formula & space group & system & functional & remark & result & measured \\
\hline
ZnSnO$_2$ & - & 2D sheet & DFT (PBE) & - & in-plane ⟨Y$_{2D}$⟩ 23.86 N/m & - \\
TiSi$_3$O$_8$ & P2/m & - & rigid-ion Morse (force field) & - & B$_0$ 287 GPa & - \\
Nb$_4$TaVC$_2$N$_4$ & Cm & - & PET-OMat-S (machine-learned potential) & - & V/N 10.9 Å^3/atom & - \\
Rb$_5$Cl$_3$Br$_2$ & Immm & - & optB88-vdW & - & m$_e$* 0.39 m_e & - \\
hexagonal tungsten monocarbide & - & - & PET-OMAD-S (machine-learned potential) & - & V/N 10.3 Å^3/atom & volume 10.38 Å³/atom (diffraction) \\
MoPt$_2$Si$_3$ & Pmc2$_1$ & -0.75% axial strain in the [001] direction & DFT (PBE) & - & a 3.525 Å; lattice parameter b 9.251 Å; unit-cell edge length c 5.483 Å; volumetric mass density 10.59 g/cm³; average nearest-neighbour interatomic distance 2.450 Å; shortest Si–neighbor distance in the first coordination shell 2.401 Å & MoPt2Si3 (Pmc21): a = 3.484, b = 9.151, c = 5.482 Å (293 K, diffraction, on the paper's own axes) \\
AlGaP2 & R3m & - & r2SCAN meta-GGA & doubtful: it includes the strain energy of another functional's geometry & energy per atom referenced to the P$\bar{4}$m2 atomic arrangement -0.623 meV atom⁻¹ & - \\
CsLaCl$_4$ & R$\bar{3}$m & pressure: 1.5 GPa & WC & - & V/N 30.9 Å^3/atom & - \\
LuBi2FeO6 & R-3 & at 20 GPa & HSE06 hybrid DFT & - & net spin moment 0.10 μ_B/atom & - \\
Hf$_2$Ti$_2$C$_3$N & R$\bar{3}$m & (0001) plane strained biaxially by +2% & DFT (PBEsol) & - & V/N 11.2 Å^3/atom & - \\
Li$_6$CdZn & R$\bar{3}$m & (0001)-plane biaxial strain: -3.6%, cell clamped out of plane & TPSS & - & density of states within about 0.2 eV of the Fermi energy 0.423 states/eV per atom; E$_{strained}$ − E$_{unstrained}$ 11.03 meV atom⁻¹; mean in-plane stress σ$_∥$ (positive = tensile) -2.457 GPa & - \\
Ge$_2$Ga$_2$Se$_5$ & P$\bar{3}$m1 & - & rSCAN & - & calculated band gap E$_g$ 0.00 eV & - \\